Calculated properties

As<sub>5</sub>P<sub>3</sub> in P1, P1-ordered, unlike-pair fraction 42% by PET-OMAD-S+D3(BJ) (machine-learned potential) -> cell volume per atom 18.9 Å³/atom
LaNi<sub>2</sub>SiN in Cmcm by r²SCAN -> cell volume per atom 14.1 Å³/atom
W<sub>3</sub>Co<sub>2</sub>Al<sub>3</sub> in P-62m, -2.4% (11-20) biaxial strain by MACE-MPA-0 (machine-learned potential) -> cell volume per atom 14.0 Å³/atom
RhCu<sub>4</sub>Al<sub>5</sub> in C2/m by GGA-PBEsol -> cell volume per atom 13.8 Å³/atom
LiSr<sub>2</sub>RuO<sub>6</sub> in I4/m by r²SCAN -> cell volume per atom 11.9 Å³/atom
CaAg<sub>2</sub>Se<sub>4</sub> in I4<sub>1</sub>/a, under an applied pressure of 1 GPa by GGA-PBEsol -> cell volume per atom 23.1 Å³/atom
AuInSn in P4mm, at 4 GPa by r²SCAN -> cell volume per atom 21.9 Å³/atom
TaTiP in Pnma by r²SCAN -> cell volume per atom 14.8 Å³/atom
Cu<sub>4</sub>LiAl in C2/m, uniaxial strain ε = +2% along [001] by r²SCAN -> cell volume per atom 12.1 Å³/atom
In3Ga2As3Sb2 in Imm2 by MACE-MPA-0 (machine-learned potential) -> cell volume per atom 29.7 Å³/atom
LaLiCu<sub>2</sub>Ni<sub>2</sub> in P-3m1 by GGA-PBEsol -> cell volume per atom 15.2 Å³/atom
NaZn<sub>2</sub>AlSe<sub>4</sub> in Ama2 by PET-OMAD-S (machine-learned potential) -> cell volume per atom 24.4 Å³/atom
PbCdSTe in R3m by vdW-DF-cx -> cell volume per atom 26.9 Å³/atom
Na<sub>2</sub>AlBSe<sub>4</sub> in I-4 by HSE -> cell volume per atom 23.0 Å³/atom
Sc<sub>4</sub>SbS<sub>3</sub> in I4/mmm by r²SCAN -> cell volume per atom 19.9 Å³/atom
HBr in Fm-3m, at 1.5 GPa by r2SCAN+rVV10 -> cell volume per atom 13.8 Å³/atom [experiment: HBr (Cmc21) at ambient pressure: volume 23.36 Å³/atom (diffraction)]